First-principles data

Compound, Symmetry, Case, measured, Theory, Remark, Result
Ni2PtCuCo2Si6, Pm, 1/1 superlattice, -, r²SCAN, -, calculated Eg 0.0 eV
Cu2TlScO4, P-6m2, 2/2 superlattice, -, MACE-MPA-0 (machine-learned potential), -, cell volume per atom 14 Å3/atom
MgCaSbI, -, "atomically thin sheet, bilayer, 180° twist, I on top of I", -, HSE06+D3, -, calculated minimum direct energy gap 2.740 eV; binding energy per unit area between the two layers 0.086 J/m²
TlNb3, Pm-3n, -, volume 18.58 Å³/atom (diffraction), r²SCAN, -, cell volume per atom 19 Å3/atom
inverse Heusler CoFe2Ge, -, -, -, PET-OMat-S (machine-learned potential), -, cell volume per atom 12 Å3/atom
Eu4As2O, I4/mmm, -, -, HSE12s, -, highest spin moment of any atom 6.961 μB
NiMnSe2, P-4m2, -, -, HSE06, doubtful: it includes the strain energy of another functional's geometry, formation energy per atom 0.2 eV/atom
Fe2WMoTa4, P4/mmm, 1/1 superlattice, -, HSE12s, -, calculated Eg 0.0 eV
fluorite-type In2Pt, -, -, -, SevenNet-l3i5 (machine-learned potential), -, Voigt–Reuss–Hill shear modulus 18.19 GPa; aggregate Young's modulus Y (VRH) 51.13 GPa; elastic modulus C11 115.2 GPa; elastic modulus C12 77.67 GPa; elastic modulus C44 17.81 GPa; νH 0.406
Al2Ru3W, Cmmm, -, -, MS-B86bl, -, D(E) averaged from about 0.4 eV below to about 0.4 eV above EF 0.252 states/eV per atom
PtAgB, P-3m1, 4/4 superlattice, -, HISS, -, calculated Eg 0.0 eV
Sn2Hf, Cmcm, -, -, rMS-RPBEl, doubtful: it includes the strain energy of another functional's geometry, formation energy per atom -0.3 eV/atom
AgAlS2 (silver aluminium sulfide), P3m1, -, -, RPA@r2SCAN, -, formation energy per atom -1.0 eV/atom
GaAgSeS, Pmm2, 1/1 superlattice, "GaAgSeS (alloy, I-42d): band gap 2.33 eV (nanostructure, UV-vis absorption edge extrapolation)", B3LYP, -, calculated Eg 1.4 eV
Al4Co2Mn, P4/mmm, -, -, PET-OMat-S (machine-learned potential), not the ground state, bulk modulus K 140 GPa
PbAgLa2, Fm-3m, -, -, AM05, -, formation energy per atom -0.4 eV/atom
Co3Mn, P4/mmm, -, -, GGA-PBEsol, -, ρ 8.691 g/cm^3; mean nearest-neighbour (NN) spacing 2.427 Å; cell parameter a 2.782 Å; c-axis length 5.720 Å; average bond length from Co to its 8 closest atoms 2.428 Å
Al2NbTi, P4/mmm, 2/2 superlattice, -, HSE06, -, D(E) averaged from about 0.4 eV below to about 0.4 eV above EF 0.468 states/eV per atom; aggregate Young's modulus Y (VRH) 201.1 GPa; elastic modulus C11 303.0 GPa; elastic modulus C12 40.51 GPa; elastic modulus C13 87.67 GPa; elastic modulus C33 216.1 GPa
Au3Rb2CsAs2, R-3m, -, -, PET-OMAD-S+D3(BJ) (machine-learned potential), -, formation energy per atom -0.4 eV/atom
AlCoFeMnSc2, P21/m, 1/1 superlattice, -, PET-OMat-S (machine-learned potential), -, cell volume per atom 15 Å3/atom
GaInP2, P-421m, 2/2 superlattice, -, HSE06, -, cell volume per atom 24 Å3/atom
LaFI2, -, atomically thin sheet, -, rev-vdW-DF2, -, calculated Eg 2.6 eV
RhPtAg, P2/c, 2 + 2 superlattice, -, GGA-PBEsol, -, ΘD (elastic) 308.3 K
Ba2Pt2InSnGe4, P4mm, 1 + 1 superlattice, -, MS2, -, calculated Eg 0.0 eV
InN, P42/mnm, -, InN (P63mc): refractive index 3.05 (long wavelength), SCAN, -, threshold energy for strong absorption (10 per micrometer) 1.983 eV; reflectivity R(λ = 589 nm) 19.80 %; refractive index at a wavelength of 589 nm 2.486; extinction coefficient κ (λ = 589 nm) 0.497; refractive index at a wavelength of 193 nm 1.944; extinction coefficient κ (λ = 193 nm) 1.003
ZrTiSi2, Pmn21, -, -, GGA-PBEsol, -, cell volume per atom 16 Å3/atom
CuRuMg2, P4/mmm, -, -, rev-vdW-DF2, -, D(E) averaged from about 0.4 eV below to about 0.4 eV above EF 0.484 states/eV per atom
A15 Mo3Ge, Pm-3n, -, "band gap 0 eV (a metal, no gap)", HSE06, -, calculated Eg 0.0 eV
Nb6GeSb, P-4m2, 2/2 superlattice, -, MS-B86bl, -, D(E) averaged from about 0.4 eV below to about 0.4 eV above EF 0.908 states/eV per atom
Nb2SiC, P63/mmc, -, -, r²SCAN, -, formation energy per atom -0.6 eV/atom
CaSrNa2Sb2, P-4m2, 3/3 superlattice, -, vdW-DF, -, calculated Eg 1.8 eV
PbSnSe2, -, "sheet, two layers, turned 180°, Pb over Sn", -, r2SCAN+rVV10, doubtful, electron work function 5.5 eV